First-principles data

We ran PBEsol on AlCo [R3̄m] (ferromagnetic) and found that its volume is 11.9 Å³ per atom.
We ran PBEsol on ZnCa₂N₂ [I4/mmm] and found that its volume is 15.7 Å³ per atom. In experiments on it, the volume is 16.26 Å³/atom (diffraction).
We ran PBEsol on Bi₆AlTl₅ [I4/mmm] and found that its volume is 29.2 Å³ per atom.
When LaYTi2O6 [P4/mmm] is calculated with MACE-MPA-0 (machine-learned potential), the volume is 12.1 Å³ per atom.
When Al2NP [R3m] (+2% biaxial strain in the (11-20) plane) is calculated with LDA, the volume is 15.0 Å³ per atom.
We ran r²SCAN on rock-salt TiN [Fm-3m] and found that its volume is 9.5 Å³ per atom. As measured, it has a volume of 9.49 Å³/atom (diffraction).
We ran PBEsol on Fe₆CoMn [Pmm2] (under 4 GPa pressure) and found that its volume is 9.9 Å³ per atom.
We ran PBEsol on face-centered cubic Nb and found that its volume is 18.1 Å³ per atom. Measurements on Nb (Im-3m) find a volume of 18.07 Å³/atom (diffraction).
We ran PBEsol on paraelectric LiNbO3 [R-3c] (-3% biaxial strain in the (0001) plane) and found that its volume is 10.2 Å³ per atom. In the lab, unstrained LiNbO3 (R-3c) shows a volume of 10.29 Å³/atom (diffraction).
When Al₂RhCo [P4/mmm] is calculated with PBEsol, the volume is 12.3 Å³ per atom.
We ran PBE on Cr3SiO8 [Pmmm] and found that its volume is 9.3 Å³ per atom.
When ZnAuMn₂ [P4/mmm] (+1.5% strain applied along the [110] axis) is calculated with PBE (remark: not the ground state), the volume is 15.5 Å³ per atom.
When ordered Sn₀.₂₅Ge₀.₇₅Te [Pm] is calculated with rev-vdW-DF2, the volume is 29.0 Å³ per atom.
We ran PBE on Al₂Ni₉Pd [P4/mmm] and found that its volume is 11.6 Å³ per atom.
When PtHfS₂Te₂ [Pm] ((001) biaxial strain, ε = -1%) is calculated with rev-vdW-DF2, the volume is 23.8 Å³ per atom.
When monoclinic Li2ZrO3 [C2/c] (+1% biaxial strain in the (001) plane) is calculated with PBE, the volume is 10.5 Å³ per atom.